Computed values

According to r2SCAN+rVV10, a 2D slab of SnPt<sub>2</sub>S<sub>2</sub>Te<sub>3</sub>Se (uniaxial Δa/a<sub>0</sub> = -1.2%, with a the shortest lattice vector) has a hole mass (harmonic mean over directions) of 0.603 m_e, an energy relative to the unstrained cell of 1.373 meV/atom and a uniaxial stress, positive in tension of -0.852 N/m.
At the PBE+D3(BJ) level, InAlO<sub>3</sub> in R3m shows a lowest optical phonon at the zone centre (negative if imaginary) of 57.98 cm⁻¹.
According to PBEsol, VSn2 in Fddd (-0.8% uniaxial strain along [010]) has a volume of 19.6 Å³/atom. As measured, unstrained VSn2 (Fddd) has a volume of 20.24 Å³/atom (diffraction).
According to SevenNet-l3i5 (machine-learned potential), KBe<sub>2</sub>BO<sub>3</sub>Cl<sub>2</sub> in R32 has an elastic constant C44 of 15.25 GPa, a Poisson's ratio (Hill average) of 0.239, a longitudinal speed of sound in a polycrystal of 6.553 km/s, a transverse speed of sound in a polycrystal of 3.836 km/s and an elastic Debye temperature of 493.6 K.
According to PBEsol, TiSi<sub>2</sub>O<sub>6</sub> in C2 (-1% (100) biaxial strain) (remark: doubtful) has a mean electron effective mass of 6.43 m_e.
According to vdW-DF-cx, LuScSi<sub>2</sub>O<sub>7</sub> in C2 (+1.5% (001) biaxial strain) has a calculated band gap of 4.62 eV.
According to rVV10, TiFeTe<sub>4</sub> in P2/m has a density of states within about 0.4 eV of the Fermi level of 0.782 states/eV per atom and a largest spin moment on one atom of 1.644 μB.
According to PBEsol+D3, K<sub>2</sub>SrH<sub>2</sub>Br<sub>2</sub> in P4/mmm (at a pressure of 8 GPa) has a volume of 22.7 Å³/atom.